Simulation summary

| crystal | symmetry | case | lab value | theory | remark | result |
|---|---|---|---|---|---|---|
| monoclinic ordered Mg₀.₃₇₅Zn₀.₆₂₅O | Pm, No. 6 | - | - | PBEsol+D3 | doubtful: the differences between the cells may be largely numerical noise or rounding | hole mass (harmonic mean over directions) 0.739 m_e |
| B1 potassium chloride | - | - | band gap 8.7 eV | GW (G0W0@LDA) | - | calculated smallest direct gap 8.118 eV |
| hexagonal ordered W₀.₅Mo₀.₅SSe | P6̄m2, No. 187 | (0001) plane strained biaxially by +1%, remaining dimensions unchanged | - | PBE+D3(BJ) | doubtful | static dielectric constant 13.3 |
| rhombohedral Co₃PtGeSi₃ | R3, No. 146 | - | - | PET-OMat-S (machine-learned potential) | - | lowest optical phonon at the zone centre (negative if imaginary) 90.92 cm⁻¹ |
| trigonal Cd₄Zn₂Se₃Te₃ | P3m1, No. 156 | - | - | HSE06@PBE | - | calculated smallest direct gap 0.893 eV |
| cubic AlCoNb₂ | F4̄3m, No. 216 | - | - | PW91 | - | volume 15.6 Å³/atom |
| SnSiCS | - | 2D sheet | - | PET-OMat-S (machine-learned potential) | - | mean in-plane Young's modulus of the sheet 67.46 N/m |
| hcp rhenium | - | - | volume 14.71 Å³/atom (diffraction) | DFT-PBEsol | - | volume 14.6 Å³/atom |
| orthorhombic Mo₆BC₃ | Amm2, No. 38 | - | - | DFT-r2SCAN | - | calculated band gap 0.00 eV |
| WC-type tantalum carbide | P6̄m2, No. 187 | - | TaC (Fm-3m): Poisson's ratio 0.24 (298 K) | DFT-PBEsol | - | elastic constant C13 149.8 GPa; elastic constant C33 786.0 GPa; elastic constant C44 86.88 GPa; Poisson's ratio (Hill average) 0.296; longitudinal speed of sound in a polycrystal 5.988 km/s; transverse speed of sound in a polycrystal 3.222 km/s |
| GaP | Pa-3 | - | GaP (F-43m): Young's modulus 140 GPa; GaP (zincblende, F-43m): shear modulus 58 GPa (isotropic polycrystal average) | DFT-PBE | - | shear modulus (Hill average) 54.46 GPa; Young's modulus (Hill average) 130.4 GPa; elastic constant C11 143.6 GPa; elastic constant C12 35.79 GPa; elastic constant C44 54.84 GPa |
| YAl3O6 | R3 | on the lattice of InAl3O6 | - | HSE06@PBE | - | calculated smallest direct gap 7.282 eV |
| hexagonal tungsten mononitride (WN) | P6₃mc, No. 186 | (0001) plane strained biaxially by -3.6%, remaining dimensions unchanged | - | DFT-PBEsol | - | density of states within about 0.2 eV of the Fermi level 0.592 states/eV per atom; mean Fermi velocity 4.456 10⁵ m/s; energy relative to the unstrained cell 67.01 meV/atom; mean in-plane stress, positive in tension -27.69 GPa |
| orthorhombic ordered Sn₂.₂₅Si₀.₇₅O₄ | C222, No. 21 | +3% (001) biaxial strain | - | DFT-r2SCAN | - | calculated smallest direct gap 2.032 eV |
| CuAu-I ordered In₀.₅Ga₀.₅As | - | - | - | DFT-PBEsol | - | volume 25.4 Å³/atom |
| hexagonal cesium antimonide (Cs₃Sb) | P6₃/mmc, No. 194 | - | - | r²SCAN+D4 | doubtful | density of states within about 0.2 eV of the Fermi level 0.141 states/eV per atom |